Computed values

Compound  Symmetry  System  Functional  Remark  Result  observed
α-PbO2-type SnO2  Pbcn  -  r2SCAN+rVV10  -  calculated min. direct gap 2.13 eV  SnO2 (Pbcn): band gap 3.74 eV (film, optical transmission)
cuprous sulfate (101)  I41/a, No. 88  -  r2SCAN+U+rVV10  may be polar  surface energy σ 0.43 J/m^2  -
graphite (carbon)  P63/mmc, No. 194  (0001)-oriented surface  r2SCAN+D4  -  surface energy σ 0.18 J/m^2  surface energy 0.11 J/m² (graphite, (0001) face, basal plane, approximate)
Zr3Ta2N4  P63/mmc  (10-15) surface  r2SCAN meta-GGA  -  electron work function 3.67 eV  -